Compound; Symmetry; System; Functional; Result; lab value
La₂Zn₅Sn₃; P4̄m2; -; WC; density of states within about 0.2 eV of the Fermi level 0.287 states/eV per atom; -
WSe₂; P3̄m1; at 8 GPa; GFN1-xTB (tight binding); "density of states within about 0.2 eV of the Fermi level 0.257 states/eV per atom; mean Fermi velocity 5.219 10⁵ m/s; enthalpy relative to the P-6m2 structure 69.75 meV/atom"; -
Hf₅Al₂N₃; R3̄m; uniaxially strained by +0.5% along [112̄0]; HSE; density of states within about 0.2 eV of the Fermi level 0.266 states/eV per atom; -
MnAu₃Mg; P2₁/m; in the MnAu₃Al lattice; HISS; "density of states within about 0.2 eV of the Fermi level 0.246 states/eV per atom; spin polarisation near the Fermi level -6.22 %; largest spin moment on one atom 4.516 μB"; -
hexagonal Ni₂In; -; -; rSCAN; density of states within about 0.2 eV of the Fermi level 0.651 states/eV per atom; -
cubic perovskite SrFeO₃; -; -; optB88-vdW; "density of states within about 0.2 eV of the Fermi level 0.227 states/eV per atom; spin polarisation near the Fermi level -29.24 %; largest spin moment on one atom 2.844 μB"; ordered moment = 2.96 μB (cubic perovskite, single crystal, for Fe, 2 K, single-crystal neutron diffraction)
BaMg₂Au₂; I4/mmm; uniaxially strained by +0.75% along [001]; v2-sregTM; density of states within about 0.2 eV of the Fermi level 0.463 states/eV per atom; -
YScGe; I4/mmm; -; LDA+SOC; density of states within about 0.2 eV of the Fermi level 1.316 states/eV per atom; -
TaSi₂; C2/m; -; GGA-PBEsol; density of states within about 0.2 eV of the Fermi level 0.520 states/eV per atom; -
Ta6FeBi2; P-62m; -; WC; density of states within about 0.2 eV of the Fermi level 0.689 states/eV per atom; -
Ag7Au; C2/m; -; HSE; density of states within about 0.2 eV of the Fermi level 0.208 states/eV per atom; -
Al₄NP₂Sb; Pmm2; -; r²SCAN; density of states within about 0.2 eV of the Fermi level 0.058 states/eV per atom; -
SmRuGe; P4/nmm; -; N12; "density of states within about 0.2 eV of the Fermi level 2.546 states/eV per atom; spin polarisation near the Fermi level 87.72 %; largest spin moment on one atom 5.570 μB"; -
gupeiite (Fe₃Si); -; uniaxially strained by -1.2% along [001]; HSE; "density of states within about 0.2 eV of the Fermi level 0.288 states/eV per atom; spin polarisation near the Fermi level -18.65 %; largest spin moment on one atom 2.954 μB"; unstrained Fe3Si (Fm-3m): ordered moment = 1.2 μB (for Fe)
ordered TiSbTe₀.₅Se₀.₅; Imm2; at 0.5 GPa; r2SCAN+rVV10; density of states within about 0.2 eV of the Fermi level 0.196 states/eV per atom; -
Co₅Pd₂; C2/m; -; GGA-PBEsol; "density of states within about 0.2 eV of the Fermi level 0.980 states/eV per atom; spin polarisation near the Fermi level -73.04 %; largest spin moment on one atom 1.760 μB"; -